crystal; space group; system; functional; remark; result; experimental value
CsK2LiCl4; Cmmm, No. 65; -; MACE-MPA-0 (machine-learned potential); -; V/N 30.7 Å³/atom; -
Cu2Hg2In2TeS5; P1, No. 1; -; vdW-DF-cx; -; calculated Eg 0.00 eV; -
Ti8Mo2NiPt; I4/mmm, No. 139; ε_biax = +1.5% in the (100) plane; BEEF-vdW; -; "average DOS within approximately ±0.4 eV of the Fermi level 1.365 states/eV per atom; strain energy 3.648 meV per atom; average of the two in-plane principal stresses (tension taken as positive) 2.626 GPa"; -
Cd6Te5Se; Cm; -; HSE; -; formation energy from the elements -0.62 eV/atom; -
Ba2Mg2SeS3; Pmm2; -1% uniaxial strain along [001]; PET-OMat-S+D3(BJ) (machine-learned potential); -; "strain energy 0.656 meV per atom; uniaxial stress (tension positive) -0.824 GPa"; -
Cs5CuSb2; R-3m; -; GGA-PBEsol; doubtful; "one-third of the trace of the high-frequency dielectric tensor 7.523; static refractive index n(0) averaged over directions 2.743"; -
SC16 gallium(III) arsenide; Pa-3, No. 205; -; r²SCAN; without LO-TO splitting; maximum zone-center phonon frequency (no LO-TO splitting) 254 cm-1; GaAs (F-43m): highest zone-centre phonon 268.2 cm⁻¹ (far-infrared ellipsometry)
KAuTe2; P4/mbm, No. 127; -; r²SCAN; -; V/N 34.1 Å³/atom; -
Ga4PAs2Sb; Amm2, No. 38; -; rev-vdW-DF2; -; V/N 24.1 Å³/atom; -
InGaAl4N3P3; Cm, No. 8; -3% strain applied along the [100] axis; SevenNet-l3i5 (machine-learned potential); without LO-TO splitting; maximum zone-center phonon frequency (no LO-TO splitting) 612 cm-1; -
LuInW2O8; P-3m1, No. 164; -; PET-OMat-S (machine-learned potential); -; "C44 8.58 GPa; νH 0.304; polycrystalline longitudinal sound velocity 2.954 km s⁻¹; shear sound speed (polycrystalline) 1.569 km s⁻¹; θD from the mean sound velocity 192.8 K"; -
B1 yttrium mononitride; -; -1.5% strain applied along the [001] axis; PET-OMAD-S (machine-learned potential); -; "strain energy 3.295 meV per atom; uniaxial stress (tension positive) -5.035 GPa"; -
GdScO2; R-3m, No. 166; under 12 GPa; GGA-PBEsol; -; net magnetic moment μ 1.74 μ_B/atom; -
cubic MnZrF6; Fm-3m; -0.5% biaxial strain in the (001) plane; r²SCAN; -; lowest zone-center optical phonon frequency (negative if imaginary) -44.32 cm-1; -
LaIrCuZn; R3m, No. 160; -; PBEsol+U; -; "average DOS within approximately ±0.2 eV of the Fermi level 0.518 states/eV per atom; average electron speed at the Fermi level 4.186 10⁵ m/s"; -
aluminum diboride (AlB2); P6/mmm, No. 191; +1% uniaxial deformation along [0001], cell otherwise fixed; DFT-LDA; -; lowest zone-center optical phonon frequency (negative if imaginary) 292.6 cm-1; -
ZrRu2Zn; P4/mmm, No. 123; -; GGA-PBEsol; -; "average DOS within approximately ±0.2 eV of the Fermi level 1.133 states/eV per atom; average electron speed at the Fermi level 2.992 10⁵ m/s; VRH shear modulus G 69.87 GPa; polycrystalline Young's modulus (Hill) 187.8 GPa; C11 293.9 GPa; C12 125.2 GPa"; -
boron iodide (BI3); P6_3/m, No. 176; under 6 GPa; HSE06+D3; -; calculated Eg 2.78 eV; -
CaGe2Zn2; I4/mmm; -; HSE12; -; V/N 19.6 Å³/atom; volume 19.23 Å³/atom (diffraction)
SrRu2GeAs; I4mm; +2% biaxial strain in the (001) plane; GGA-PBEsol; without LO-TO splitting; maximum zone-center phonon frequency (no LO-TO splitting) 269 cm-1; -
NiCuAg3; Cm, No. 8; -; r²SCAN; -; formation energy from the elements 0.20 eV/atom; -
AlGa3N2Sb2; P3m1, No. 156; -; MACE-MPA-0 (machine-learned potential); -; formation energy from the elements -0.06 eV/atom; -
MgZn; Cmcm, No. 63; -; GGA-PBEsol; -; "average DOS within approximately ±0.2 eV of the Fermi level 0.315 states/eV per atom; average electron speed at the Fermi level 9.890 10⁵ m/s; orientationally averaged unscreened plasma frequency 7.692 eV; (ρλ)_avg over directions 9.969 10⁻¹⁶ Ω m²"; -
calcium diantimonide (CaSb2); P2_1/m, No. 11; -; MACE-MPA-0 (machine-learned potential); -; formation energy from the elements -0.62 eV/atom; -
Mg4Zn2S3Se3; P3m1, No. 156; -; MGGAC; -; calculated Eg 3.40 eV; -
Ni2CuSn; P6_3/mmc, No. 194; -; GGA-PBEsol; without LO-TO splitting; maximum zone-center phonon frequency (no LO-TO splitting) 261 cm-1; -
NiRhF6; R-3, No. 148; ε_biax = -1.2% in the (0001) plane; r²SCAN; -; V/N 11.6 Å³/atom; -
MnRh2Sb; Fm-3m, No. 225; with the lattice vectors of MnCo2Sb; GGA-PBEsol; -; "average DOS within approximately ±0.2 eV of the Fermi level 0.931 states/eV per atom; average electron speed at the Fermi level 2.863 10⁵ m/s; spin polarisation near the Fermi level -41.54 %; highest spin magnetic moment among all atomic sites 3.563 μB"; -
Mg2IrAl3; R-3m, No. 166; -; SevenNet-l3i5 (machine-learned potential); -; V/N 16.8 Å³/atom; -
Sr2STe; P4/mmm, No. 123; -; GGA-PBEsol; without LO-TO splitting; maximum zone-center phonon frequency (no LO-TO splitting) 171 cm-1; -
WTiSi2; P4mm; -; GGA-PBEsol; without LO-TO splitting; maximum zone-center phonon frequency (no LO-TO splitting) 410 cm-1; -
SnPbScI7; Cm; -; r²SCAN; -; formation energy from the elements -1.10 eV/atom; -